Computed values

IrCo5Ti6 in Immm, no. 71 (+1% strain applied along the [010] axis) was studied in HSE06, where its mean density of states in a window of roughly ±0.4 eV centred on E_F equals 0.385 states/eV per atom, its spin polarization around the Fermi energy equals 58.21 %, its highest spin magnetic moment among all atomic sites equals 1.817 Bohr magnetons, its E_strain equals 1.014 meV/atom and its uniaxial tensile stress (negative in compression) equals 2.306 GPa.

Within r²SCAN, AlPdNi2 in P4/mmm, no. 123 is found to have a bulk modulus K of 193 GPa.

Within r²SCAN+D3(BJ)-ATM, WNb2TaSe8 in Pmm2, no. 25 is found to have a ΔE_f of -0.87 eV atom⁻¹.

W2Ta in Fd-3m, no. 227 was studied in PET-OMat-S (machine-learned potential), where its Voigt–Reuss–Hill shear modulus equals 87.11 GPa, its Hill Young's modulus E_H equals 233.6 GPa, its C11 equals 329.5 GPa, its C12 equals 201.5 GPa, its C44 equals 107.1 GPa and its Voigt-Reuss-Hill Poisson ratio ν_VRH equals 0.341.

Within rVV10, C14H12O8S4 in P-1, no. 2 (biaxial ε_∥ = -1%, (001) plane) (remark: doubtful) is found to have an electron effective mass of 3.43 m_0.

Rh3NiGa2 in P-3m1 (-2% uniaxial strain along [1-100]) was studied in r²SCAN, where its a equals 4.154 Å, its c lattice constant equals 5.187 Å, its density equals 10.71 g cm⁻³, its mean nearest-neighbor separation equals 2.523 Å, its min. Rh–1NN distance equals 2.503 Å and its longest Rh bond length in the first coordination shell equals 3.039 Å.

Sn6Ru5Co in C2/m, no. 12 (biaxial ε_∥ = +2.4%, (001) plane) was studied in TM (remark: doubtful), where its mean density of states in a window of roughly ±0.4 eV centred on E_F equals 0.973 states/eV per atom, its spin polarization around the Fermi energy equals -12.89 % and its highest spin magnetic moment among all atomic sites equals 1.435 Bohr magnetons.

Within LDA, TiSc2MgO in P4/mmm, no. 123 (cell parameters taken from MgSc2ZrO) is found to have a mean density of states in a window of roughly ±0.2 eV centred on E_F of 0.782 states/eV per atom.

Within SevenNet-l3i5 (machine-learned potential), ZrCeSbO6 in P312, no. 149 is found to have a C44 of 48.46 GPa, a Voigt-Reuss-Hill Poisson ratio ν_VRH of 0.315, a polycrystalline longitudinal sound velocity of 5.533 km/s, a speed of sound (shear waves, polycrystal) of 2.875 km/s and a Θ_D (elastic) of 391.6 K.

HfSe2 (hafnium diselenide) in P42/nmc, no. 137 was studied in HSE06, where its computed minimum direct band gap equals 0.889 eV and its reciprocal of the direction-averaged inverse hole effective mass equals 0.310 m_0. In the lab, HfSe2 (1T, P-3m1) shows a smallest direct gap of 2.02 eV (reflectivity).

Pt3Co3FeMn in P4mm, no. 99 was studied in SCAN, where its magnetic moment per atom equals 1.61 μ_B/atom.

Pd12Mn3Mo in P4/mmm, no. 123 was studied in PBEsol, where its magnetic moment per atom equals 0.85 μ_B/atom.